Computed values

Crystal, Space group, System, Functional, Remark, Result, expt.
VRh2Sn, I4/mmm, +0.5% biaxial strain in the (001) plane, r2SCAN, -, lattice constant a 4.131 Å; lattice constant c 7.177 Å; density 10.18 g/cm³; mean distance to the nearest neighbour 2.736 Å; shortest distance from Sn to its first shell of neighbours 2.736 Å; longest distance from Sn to its first shell of neighbours 2.921 Å, "unstrained VRh2Sn (tetragonally distorted Heusler, I4/mmm): a = 4.062, c = 7.291 Å"
hexagonal NiMn2K3F9, "P6_3/mmc, No. 194", -, PBE+U, -, largest spin moment on one atom 4.650 μB, -
rhombohedral V2Ti2HfN5, "R3m, No. 160", -1.6% (0001) biaxial strain, GFN1-xTB (tight binding), doubtful: it relaxed to a cell whose proportions differ from the given one's by over 8%, "energy relative to the unstrained cell 6.817 meV/atom; mean in-plane stress, positive in tension -8.386 GPa", -
ZrNbGe2, Immm, -, MACE-MPA-0 (machine-learned potential), -, bulk modulus 149 GPa, -
monoclinic Ga3In2N5, "C2, No. 5", -, PET-MAD-S 1.6+D3(BJ) (machine-learned potential), -, lowest optical phonon at the zone centre (negative if imaginary) 140.1 cm⁻¹, -
rhombohedral CrAgSeTe, "R3m, No. 160", "+3% equibiaxial strain in (0001), other strain components zero", PBEsol, -, mean distance to the nearest neighbour 2.664 Å; shortest distance from Ag to its first shell of neighbours 2.698 Å; longest distance from Ag to its first shell of neighbours 2.929 Å, -
monoclinic SnGe2N4, "Pm, No. 6", [100] axis strained uniaxially by -1.5%, PBE, -, lattice constant a 8.146 Å; lattice constant b 3.229 Å; lattice constant c 8.341 Å; density 5.466 g/cm³; mean distance to the nearest neighbour 1.892 Å; shortest distance from Sn to its first shell of neighbours 1.990 Å, -
triclinic MnCuO2, "P-1, No. 2", -, r2SCAN, -, longest distance from O to its first shell of neighbours 1.938 Å, -
orthorhombic NiPdPtFe3, "Amm2, No. 38", -, PBE, -, volume 13.1 Å³/atom, -
triclinic Ge2HfSiN4O2, "P1, No. 1", [010] axis strained uniaxially by +2%, PBEsol, -, mean electron mass 0.44 m_e, -
orthorhombic BeCdSeTe, "Pmm2, No. 25", -, PET-OMat-S+D3(BJ) (machine-learned potential), -, lowest optical phonon at the zone centre (negative if imaginary) 61.69 cm⁻¹, -
orthorhombic AlAgLi2N2, "Pmn2_1, No. 31", at 12 GPa, SCAN, -, hole mass (harmonic mean over directions) 1.524 m_e, -
orthorhombic W3GeSi5, "Fmm2, No. 42", [001] axis strained uniaxially by -1%, MACE-MPA-0 (machine-learned potential), -, "energy relative to the unstrained cell 2.390 meV/atom; uniaxial stress, positive in tension -5.580 GPa", -
orthorhombic InCuClBr, "Amm2, No. 38", -, rev-vdW-DF2, doubtful, hole mass (harmonic mean over directions) 0.875 m_e, -
orthorhombic Ti2ZrHfSi4, "Pmmm, No. 47", -, r2SCAN, -, volume 16.1 Å³/atom, -
rhombohedral GaZnYO4, "R3m, No. 160", -, PBE, -, elastic Debye temperature 466.8 K, -
orthorhombic BaNiF4 (barium nickel tetrafluoride), "Cmc2_1, No. 36", [100] axis strained uniaxially by -0.75%, LAK, -, net moment 0.33 μB/atom, -
CrOCl, -, sheet, revPBE, -, largest spin moment on one atom 3.064 μB, -
Cs3Co2NiF9, Cm, -, PBE+U, -, lattice constant a 10.88 Å; lattice constant b 6.276 Å; lattice constant c 8.399 Å; β of the conventional cell 115.5 °, -
trigonal TaSiCSn, "P3m1, No. 156", -, RPBE, -, density of states within about 0.4 eV of the Fermi level 0.704 states/eV per atom, -
Fe5Cu4Pt, P4/mmm, -, optB88-vdW, -, net moment 1.34 μB/atom, -
In3GaAsSb3, Cm, -, PET-OMat-S (machine-learned potential), -, shear modulus (Hill average) 21.83 GPa; Young's modulus (Hill average) 55.65 GPa, -
trigonal Cd2BaCSe, "P3m1, No. 156", "+2% equibiaxial strain in (0001), other strain components zero", LDA, doubtful: so small a gap may close between the k-points, calculated band gap 0.10 eV, -
rhombohedral BiSbSe2Te, "R3m, No. 160", -, HSE06, "doubtful: the step to a band edge, which was taken from another method's bands, may not hold here", calculated smallest direct gap 0.153 eV, "BiSbSe2Te (alloy, R-3m): band gap 0.26 eV (5 K, onset of infrared transmittance)"